DFT results

Crystal; Symmetry; System; experiment; Theory; Calculated energy band gap [eV]
orthorhombic Ni4 Ta1 V1; Pmmn; -; -; HISS; 0.00
orthorhombic Al8 As1 N2 P4 Sb1; Fmm2; +4.5% [001] uniaxial strain; -; r²SCAN; 0.00
tetragonal Ca1 Ga2 S4; I4/m; -; Ca1 Ga2 S4 (orthorhombic, Fddd): band gap = 4.2 eV; r²SCANh; 4.09
trigonal C1 Nb1 Ti1; P-3m1; P-3m1 site ordering, fraction of unlike pairs = 25%; -; HSE; 0.00
tetragonal At1 O4 Y3; P4/mmm; same cell size and shape as La₃O₄At; -; HSE; 2.51
tetragonal Cd1 Pb4 S3 Se2; I4/mmm; -; -; GGA-PBEsol; 0.55
monoclinic Hf1 Nb2 S8 Ta1; C2/m; +3% equibiaxial strain in (100); -; r²SCAN+D3(BJ); 0.00
monoclinic In1 S3 Sn1; C2/m; -; -; rev-vdW-DF2; 0.52
Li2IrBr2Cl4; P-1; -; -; r²SCAN+D3(BJ); 0.00
rhombohedral O8 Sb2 Sr3; R-3m; -; -; HSE; 4.48
LaCe2Sn3Bi6; C2/m; +2% uniaxial strain along [010]; -; GGA-PBEsol; 0.00
monoclinic Ba₂BiTaO₆; -; -; Ba2BiTaO6 (R-3): band gap = 3.2 eV (film, 40 nm, optical absorption); r²SCAN; 2.83
Cs2MnF6; P-3m1; -; -; B1WC; 4.98
Ir4Pt3; Imm2; -; -; BEEF-vdW; 0.00
orthorhombic O4 Si1 Ti1; Cmmm; same cell size and shape as GeSiO₄; -; QSGW; 3.96
monoclinic O7 Pb1 Ti3; P2₁/m; -2% [100] uniaxial strain; -; N12; 1.92
monoclinic H1 Na1 Se1; P2₁/m; +0.75% [001]/[010] shear strain; -; HISS; 4.02
orthorhombic Al1 Ni6 Ti5; Immm; -; -; optB88-vdW; 0.00
CuMoO4; P4/nbm; -; -; PBEsol+DMFT; 2.24
tetragonal Hf1 Mo1 Pd1 Ti1; P4mm; -; -; SCAN; 0.00
UAu2Si2; I4/mmm; -; band gap = 0 eV (a metal, no gap); v2-sregTM; 0.00
Hf2InC MAX phase; P63/mmc; -3% uniaxial strain along [1-100], other dimensions held; unstrained Hf2InC (211 MAX phase, P63/mmc): band gap = 0 eV (a metal, no gap); GGA-PBEsol; 0.00
monoclinic Ga1 In3 S1 Se2 Te1; Cm; Cm site ordering, fraction of unlike pairs = 50%; -; r²SCANh; 1.44
tetragonal O4 Sn2 Ti1; P4₂/mbc; -; band gap = 1.5 eV (powder, surface photovoltage spectroscopy); HSE; 1.97
tetragonal Cu2 Ti1 Zn1; P4/mmm; -; -; HSE12s; 0.00
trigonal Pt5 S1 Se4 Te5; P3m1; +1% (0001) biaxial strain, out-of-plane dimension fixed; -; LDA; 0.00
monoclinic C4 F4 N4 S1 Se3 Sn4; Pm; +0.75% equibiaxial strain in (001); -; GW (G₀W₀@PBEsol); 3.81
orthorhombic O4 Sn3; Pbam; -; O4 Sn3 (phase not stated): optical gap = 2.73 eV (microwave-hydrothermal flower-like microspheres); r²SCANh; 1.77
rhombohedral Ni2 Sn2 Ta1 Y1; R3m; -; -; r²SCAN; 0.42
CaBe2Ge2-type UCo₂P₂; -; -; -; HISS; 0.00
calcite-type InBO₃; R-3c; +2% [1-100] uniaxial strain; unstrained InBO3 (R-3c): band gap = 5.4 eV (powder); LDA; 2.71
tetragonal Ag2 Pb2 Sr1; P4/nmm; same cell size and shape as SrAg₂Sn₂; -; GGA-PBEsol; 0.00